First-principles data

r2SCAN run on LaPd3Si (Imma) finished: average volume per atom = 20 Å³/atom
r2SCAN run on iridium palladium boride (Ir4PdB4) (P-1, No. 2) finished: average volume per atom = 13 Å³/atom
r2SCAN run on Pr4O4S3 (Amm2, No. 38) finished: average volume per atom = 20 Å³/atom
r2SCAN+U run on calcium copper fluoride (CaCuF4) (Pnc2, No. 30) finished: average volume per atom = 12 Å³/atom; vs measured: CaCuF4 (I4/mcm): volume = 12.43 Å³/atom (diffraction)
r2SCAN run on intermetallic Zn3In (Cmcm, No. 63) finished: average volume per atom = 18 Å³/atom
r2SCAN run on Ti2FePt (P4/mmm) finished: average volume per atom = 15 Å³/atom
r2SCAN run on hafnium palladium nitride (Hf3Pd2N) (Cmmm, No. 65) finished: average volume per atom = 16 Å³/atom
r2SCAN+rVV10 run on CsIn2AcBr6 (R3) finished: average volume per atom = 40 Å³/atom
r2SCAN run on intermetallic Hf4NiPd (P4/mcc, No. 124) finished: average volume per atom = 19 Å³/atom
r2SCAN run on Ce(BH4)3 (Fm-3c, No. 226) finished: average volume per atom = 12 Å³/atom
r2SCAN run on barium zinc aluminum fluoride (BaZnAlF7) (P2_1/c, No. 14) finished: average volume per atom = 13 Å³/atom
r2SCAN+U+rVV10 run on cesium lanthanum cobalt bromide (CsLaCo2Br8) (R-3, No. 148) finished: average volume per atom = 33 Å³/atom
r2SCAN run on intermetallic Fe4NiPt3 (C2/m, No. 12) finished: average volume per atom = 13 Å³/atom
r2SCAN run on intermetallic Pt5Ga3 (Pbam, No. 55) finished: average volume per atom = 15 Å³/atom; vs measured: Pt5Ga3 (Cmmm): volume = 14.74 Å³/atom (diffraction)
r2SCAN+rVV10 run on Rb3SeS4 (C2/m, No. 12) finished: average volume per atom = 32 Å³/atom
r2SCAN+rVV10 run on Sn2SbCl7 (C2/c, No. 15) finished: average volume per atom = 29 Å³/atom